Benchmark for C6H16F4N2Si (P21)

Volume: measured: 8.25 Å³/atom (120 K, diffraction) | calculated: r2SCAN+rVV10 7.82 Å³/atom